DFT results

Sc2CF2 MXene | PBE | formation energy -2.45 eV/atom
monoclinic Cs2 Cu1 S4 Ta1 (space group C2, monoclinic) | r2SCAN+rVV10 | density 4.42 g/cm³ | energy above competing phases -18 meV/atom | cohesive energy 4.61 eV/atom
trigonal F9 Mn1 Sc1 Zr1 (space group P3m1, trigonal) | r²SCAN | density 2.92 g/cm³ | energy above competing phases 23 meV/atom | cohesive energy 5.54 eV/atom
Na2Hg2S3 (space group I213) | r2SCAN+rVV10 | calculated band gap 1.61 eV
monoclinic I12 Mn5 Na2 (space group P2/m, monoclinic) | r2SCAN+U (remark: the magnetic order is undecided) | magnetic moment 0.00 μB/atom
GdTeI6 (space group P1) | r²SCAN | density 4.65 g/cm³ | energy above competing phases 75 meV/atom | cohesive energy 2.53 eV/atom
orthorhombic Br7 Cs1 Mo2 (space group Fmm2, orthorhombic) | rev-vdW-DF2 | magnetic moment 0.00 μB/atom
rhombohedral ordered MnSe0.5S0.5 (space group R3m, rhombohedral) | r²SCAN | formation energy -1.02 eV/atom
HgTlSi7As (space group P3m1) | r2SCAN+rVV10 | volume 22.8 Å³/atom
orthorhombic MnNiSi, transition: Curie | r2SCAN linear response | Curie-Weiss temperature by linear response 1168 K | magnon bandwidth by linear response 297 meV
NaAl2PS6 (space group I4/mcm) | r²SCAN | bulk modulus 19 GPa
NaCuNiF6 (space group Pc), element: Cu | r2SCAN+U+V (U and V by linear response) | largest moment of an atom by r2SCAN+U+V 1.75 μB
Cs2NiI4 (space group I4/mmm), transition: Néel | r2SCAN+U fit to orders | mean-field Néel temperature by the fit to orders 439 K | Curie-Weiss temperature by the fit to orders -506 K | magnon bandwidth by the fit to orders 113 meV | magnon speed by the fit to orders 69.5 km/s
tetragonal Cl3 Li5 O1 (space group P4/nmm, tetragonal), spin-paired calculation | r²SCAN | volume 14.1 Å³/atom
rhombohedral S5 Sn2 Tl2 (space group R3, rhombohedral) | r²SCAN | volume 30.3 Å³/atom [measured: S5 Sn2 Tl2 (C2/c): volume = 25.97 Å³/atom (diffraction)]
ZnCrF7 (space group Imma) | r2SCAN+U | volume 13.8 Å³/atom